Compound; Symmetry; System; Theory; Volume per atom [A^3/atom]; lab value
CaIn3; Fm-3m; -; DFT (LDA); 24.6; -
MgGeN2; I-42d; -3.6% biaxial strain in the (110) plane; DFT-PBEsol; 11.3; -
Mg4IrNiIn2; P-6m2; -; hybrid DFT (HSE06); 18.9; -
Ta4Cr; R-3m; -; HSE03; 16.8; -
NbRuIrCo; Pmmm; biaxial ε∥ = -0.8%, (001) plane; DFT (r2SCAN); 13.6; -
MgSn2HgTe4; P2/m; -; PET-OMat-S (machine-learned potential); 30.4; -
Ag2ZnSiO4; Pc; biaxial ε∥ = +1.5%, (001) plane; hybrid DFT (HSE06); 13.4; unstrained Ag2ZnSiO4 (Pc): volume 12.98 Å³/atom (diffraction)
In2GaAuO6; P-1; -; DFT-PBEsol; 11.6; -
Ta2S5; C2/c; -; DFT-PBEsol; 20.5; -
TiNH; F-43m; -; DFT (r2SCAN); 8.4; -
CdSnAsSb; R3m; -; rSCAN; 31.7; -
ZrV2Mo3; Cmmm; -; PET-MAD-S 1.6 (machine-learned potential); 15.9; -
C4O6; P2_1/c; external pressure of 8 GPa; rVV10; 9.0; -
Cd2ZnS3; P6_3mc; -; Stillinger-Weber (force field); 23.0; -
AgAlSeS; Cc; -; DFT-PBEsol; 22.3; -
Heusler Co2FeSi; -; uniaxially strained by -2.4% along [001]; OFR2; 10.7; -
Ga4AlN5; I-4; -; DFT-PBEsol; 11.2; -
In3AsSb2; P-4m2; -; DFT-PBEsol; 32.4; -
RuPtAl2; P4/mmm; -; hybrid DFT (HSE06); 13.5; -
Rb2TlInO4; P2/m; -; r2SCAN+D4; 16.0; -
Ga2MoWO8F2; P-4m2; uniaxially strained by +1.6% along [100]; DFT-PBEsol; 13.2; -
Y2IrCuC; P4/mmm; -; r2SCAN+SOC; 18.8; -
NaAgLi2ZrO4; Cm; -; DFT-PBEsol; 12.1; -
GaAl5PAs5; P3m1; +2.4% biaxial strain in the (0001) plane; GFN1-xTB (tight binding); 22.7; -
GaAl3N4; R3m; external pressure of 4 GPa; vdW-DF3-opt1; 10.6; -
PtS2Cl2; C2/m; -; rev-vdW-DF2; 20.8; -
Hf6CdAg5; Cmm2; -; hybrid DFT (HSE06); 19.9; -
Ra2ZnWO6; Fm-3m; -; DFT (r2SCAN); 14.0; -
Pd2InGa; P4/mmm; -; DFT (r2SCAN); 16.0; -
Na2BiSbSe4; P2/m; -; DFT (r2SCAN); 26.4; -
GaAl4BAs6; Cm; -; GFN1-xTB (tight binding); 20.4; -
MgNbVO2F8; Cm; -; LDA+U; 13.7; -